Computed values

Ca$_3$Sr$_3$GeO$_8$ (C2/m) (-1.5% biaxial strain parallel to (001)) was studied in PBEsol, where its volume equals 14.8 Å³/atom.
Within PBEsol, ordered CaZnGe$_{0.5}$Sn$_{0.5}$ (P$\bar{6}$m2) is found to have a volume of 22.2 Å³/atom.
ordered Hf$_{0.5}$Ti$_{0.5}$Ge (P2/m) was studied in GAM, where its density of states N(E) averaged over approximately E$_F$ ± 0.2 eV equals 0.495 states/eV per atom, its average electron speed at the Fermi level equals 3.854 10⁵ m/s, its intraband plasma frequency ω$_p$ (isotropic average) equals 4.303 eV and its product of resistivity and electron mean free path, averaged over directions equals 14.42 10⁻¹⁶ Ω m².
Within r2SCAN, HfSnSi$_2$O$_8$ (C2/m) is found to have a calculated E$_g$ (direct) of 3.664 eV.
aluminum orthoarsenate (AlAsO$_4$) (Cmmm) was studied in HSE06, where its electron band mass equals 0.33 m_e.
Au$_6$PdCd (I4/mmm) was studied in PET-MAD-S 1.6 (machine-learned potential), where its volume equals 17.5 Å³/atom.
In2GaAl2Sb5 (R3m) was studied in MVS, where its calculated E$_g$ (direct) equals 1.156 eV.
Within PBEsol, HfPdSi (P-62m) is found to have a v$_t$ (polycrystal) of 2.791 km/s and a θ$_D$ from elastic constants of 369.8 K.
BaNa$_4$P$_2$ (R$\bar{3}$m) was studied in HSE06, where its density equals 2.734 g/cm^3, its mean NN distance equals 2.952 Å, its lattice parameter a equals 4.881 Å, its unit cell dimension c equals 25.72 Å and its average nearest-neighbor distance at the 10-coordinate P site equals 3.147 Å.
Experiment gives unstrained CoSi2 (Fm-3m) a volume of 12.87 Å³/atom (diffraction). Within HSE06, fluorite-type cobalt disilicide (+2% biaxial strain parallel to (001)) is found to have a volume of 12.6 Å³/atom.
CrB-type YGe (-3.6% strain along [100], no Poisson relaxation) was studied in PET-OMat-S (machine-learned potential), where its total energy per atom referenced to zero strain equals 13.17 meV per atom and its σ (uniaxial, tension positive) equals -5.228 GPa.
Within SCAN+rVV10, ScRb$_2$Cl$_5$ (P4/mmm) is found to have a volume of 31.2 Å³/atom.
CuRu$_2$Sc$_3$ (P4/mmm) was studied in PBEsol, where its E$_{form}$ equals -0.49 eV per atom.
Within PBEsol, ordered Mg$_{0.5}$Zn$_{0.5}$S$_{0.25}$Se$_{0.75}$ (R3m) (with the lattice vectors of Cd$_2$Zn$_2$SSe$_3$) (remark: without LO-TO splitting) is found to have a top zone-centre optical mode of 347 cm⁻¹.
ordered InAs$_{0.8}$Sb$_{0.2}$ (I$\bar{4}$) (sheared by +1.2% between the [001] and [110] axes) was studied in r2SCAN, where its mean NN distance equals 2.663 Å, its d$_{min}$(Sb–first shell) equals 2.804 Å and its maximum first-shell Sb–neighbour separation r$_{max}$ equals 2.814 Å.
Within r2SCAN, ZnLiLa$_2$Si$_2$ (P$\bar{6}$m2) (remark: doubtful: two programs disagree under PBEsol) is found to have a (ρλ)_c of 20.65 10⁻¹⁶ Ω m².
Experimentally, FeRbSe2 (C2/c) has an ordered moment of 2.66 μB (for Fe, moment perpendicular to chain). FeRbSe$_2$ (C2/c) was studied in r2SCAN, where its maximum local spin moment equals 3.429 μB.
Within r2SCAN+rVV10, PbRhTiLi (F$\bar{4}$3m) is found to have a volume of 15.9 Å³/atom.
BiSr$_4$Te$_2$Br (I4/mmm) was studied in r2SCAN+D4, where its volume equals 37.1 Å³/atom.
Within r2SCAN, AuKNaP (Ama2) is found to have a direction-averaged hole mass m$_h$ (harmonic mean) of 0.754 m_e.
Within HSE06, delta′-dititanium nitride (-1% biaxial strain parallel to (001)) is found to have a density of states N(E) averaged over approximately E$_F$ ± 0.2 eV of 0.266 states/eV per atom, a total energy per atom referenced to zero strain of 4.144 meV per atom and a mean in-plane normal stress in the tension-positive convention of -5.455 GPa.
HfVI6 (C2/m) (+1.5% biaxial strain in the (0001) plane) was studied in rVV10, where its magnetic moment equals 0.00 μB per atom.
Within HISS+SOC, SnZn$_4$Sb (P4/mmm) (remark: doubtful) is found to have a density of states N(E) averaged over approximately E$_F$ ± 0.2 eV of 0.234 states/eV per atom.
Within rev-vdW-DF2, GaTaHf (Ima2) is found to have a density of states N(E) averaged over approximately E$_F$ ± 0.2 eV of 0.401 states/eV per atom.